We ran r2SCAN on the (001) face of cubic RhSn (P2_13, no. 198) (d_slab = 7.6 Å) and found that its density of states N(E) averaged over approximately E_F ± 0.2 eV is 0.563 states/eV per atom. When B2 CuZn is calculated with revPBE, the density of states N(E) averaged over approximately E_F ± 0.4 eV is 0.245 states/eV per atom. When trigonal CdAl2HfO6 (P-3m1, no. 164) is calculated with PBE (remark: without LO-TO splitting), the ω_max(Γ) is 915 cm⁻¹. When the (11-20) face of hexagonal RhCu (P-6m2, no. 187) (d_slab = 4.0 Å) is calculated with PBE, the density of states N(E) averaged over approximately E_F ± 0.2 eV is 1.368 states/eV per atom. We ran LDA on the (100) face of tetragonal ordered Cd0.2Zn0.8Se (I-4m2, no. 119) (d_slab = 8.0 Å) and found that its avg. NN distance r_NN is 2.397 Å, its extent of the slab's atomic coordinates along the surface normal is 6.564 Å and its smallest interatomic separation is 2.367 Å. We ran r2SCAN on a neutral hafnium-site vacancy (site 1 of 2) in tetragonal ordered Hf0.75Zr0.25O2 (P-42m, no. 111) (24-atom supercell) and found that its average nearest-neighbor outward relaxation at the defect site is 0.026 Å and its displacement d_max of the most displaced host atom is 0.284 Å. We ran revPBE on a neutral bromine interstitial in trigonal BeBr2 (P3_121, no. 152) (27-atom supercell) and found that its calculated largest energy gap near the Fermi level is 3.576 eV and its calculated HOMO-LUMO gap is 0.593 eV. When the (100) surface of TiIrO4 (Cmmm) (12.7 Å film) is calculated with rev-vdW-DF2 (remark: doubtful: it includes the strain energy of another functional's geometry), the surface energy is 1.58 J m-2. We ran PBEsol on Sb substituting for W (next to 6 Se) in a sheet of W4Se7S (25% Sb) and found that its a is 6.875 Å, its thickness d from the bottommost to the topmost atom is 3.322 Å, its mean dopant-site bond length (CN = 6) is 2.692 Å and its change in the in-plane area per atom is 11.51 %. We ran mBJ on a gold atom occupying a cadmium lattice site in hexagonal CdS (substituted fraction x = 1/18) and found that its total magnetic moment per cell is 1 μB and its maximum site-projected spin moment is 0.317 μB. When the (100) face of δ-ZnCl2 (d_slab = 9.6 Å) is calculated with HSE06@PBE, the calculated band-gap energy is 4.76 eV. When orthorhombic ordered Ba0.5Sr0.5Zr0.5Ti0.5O3 (Pmm2, no. 25) is calculated with revPBE, the electron effective mass is 0.65 m₀. We ran PET-OMAD-S (machine-learned potential) on a neutral tellurium-site vacancy (next to 3 Ta) in hexagonal ordered Ta0.5Nb0.5Te2 (P-6m2, no. 187) (24 atoms per supercell, pure elements as reference) (remark: doubtful: it includes the strain energy of another functional's geometry) and found that its energy of formation is 2.57 eV. In experiments on PbTe (Fm-3m), the electron affinity is 4.6 eV (photoemission). When the (001) face of rock-salt PbTe (d_slab = 6.4 Å) is calculated with PBEsol, the E_vac − E_CBM is 3.31 eV. We ran LDA on rhombohedral KRb2Au3Sb2 (R-3m, no. 166) and found that its electron effective mass is 0.16 m₀. We ran r2SCAN on a germanium atom occupying an arsenic lattice site (site 2 of 2) in monoclinic ordered TaAs0.75P0.25 (C2, no. 5) (substituted fraction x = 1/12) and found that its a is 4.831 Å, its lattice parameter b is 11.63 Å, its lattice constant c is 4.827 Å, its mean dopant-site bond length (CN = 6) is 2.614 Å and its relative change in mean atomic volume is 0.128 %. When a (11-20) film of AlBN2 (about 7 Å thick (on the ordered crystal's own axes), with In for the outermost Al) is calculated with PBE, the calculated direct gap E_g,dir is 0.886 eV. When the (010) face of monoclinic ordered Hf0.5Zr0.5O2 (Pc, no. 7) (d_slab = 10.6 Å) is calculated with PBEsol, the valence band maximum below the vacuum level is 6.96 eV. When a nanosheet of WRe2S6 is calculated with PBE (remark: doubtful), the density of states N(E) averaged over approximately E_F ± 0.4 eV is 0.675 states/eV per atom and the near-E_F spin polarization is 17.25 %. When an oxygen atom occupying a nitrogen lattice site in B1 ScN (12.5% O doping) is calculated with PBE, the a is 4.501 Å, the mean dopant-site bond length (CN = 6) is 2.278 Å and the relative change in mean atomic volume is -0.638 %. We ran PBEsol on a zirconium atom occupying a scandium lattice site in tetragonal MgScSe2I (I-4m2, no. 119) (substituted fraction x = 1/5) (remark: doubtful: the moment doesn't fit the electron count, so bands are partly filled on this k-mesh) and found that its calculated largest energy gap near the Fermi level is 1.607 eV and its calculated HOMO-LUMO gap is 0.000 eV. We ran HSE06@PBE on a nanosheet of trigonal ZrSSe (P3m1, no. 156) (4-layer) (remark: doubtful) and found that its E_vac − E_CBM is 4.90 eV. When Al5BO (C2) is calculated with SCAN (remark: doubtful: it includes the strain energy of another functional's geometry), the formation energy per atom is -0.46 eV atom⁻¹. When the (0001) face of hexagonal LiZn3 (P6_3/mmc, no. 194) (d_slab = 4.4 Å) is calculated with PET-OMat-S (machine-learned potential), the surface energy is 0.67 J m-2. We ran PBE on a nanosheet of La2O2Bi2Se3S and found that its electron effective mass is 0.13 m₀. Measurements on InAs (F-43m) find a work function of 4.55 eV (300 K, photoelectric emission). When the (001) face of B1 InAs (d_slab = 8.5 Å) is calculated with PW91, the WF is 4.68 eV. When a neutral sulfur-site vacancy in a sheet of WSSe (36-atom supercell) is calculated with HSE06@PBE (remark: doubtful), the valence band maximum below the vacuum level is 5.91 eV. We ran MACE-MPA-0 (machine-learned potential) on the (100) face of monoclinic Fe2Ni3 (C2/m, no. 12) (d_slab = 10.6 Å) and found that its surface energy is 2.55 J m-2. When MoSiC2 (P3m1) is calculated with WC, the density of states N(E) averaged over approximately E_F ± 0.4 eV is 0.339 states/eV per atom. We ran PBE on rhombohedral Zr4C3N (R-3m, no. 166) and found that its atomic volume is 12.9 Å³ per atom. We ran PBEsol on the (010) surface of Na3AlGeSe (Ima2) (6.9 Å film) and found that its calculated direct gap E_g,dir is 0.783 eV. We ran PBE+D3(BJ) on a nanosheet of monoclinic TaSnS4 (P2/m, no. 10) (3-layer) and found that its avg. NN distance r_NN is 2.487 Å, its thickness d from the bottommost to the topmost atom is 14.23 Å and its mean interlayer spacing ⟨d⟩ is 5.660 Å.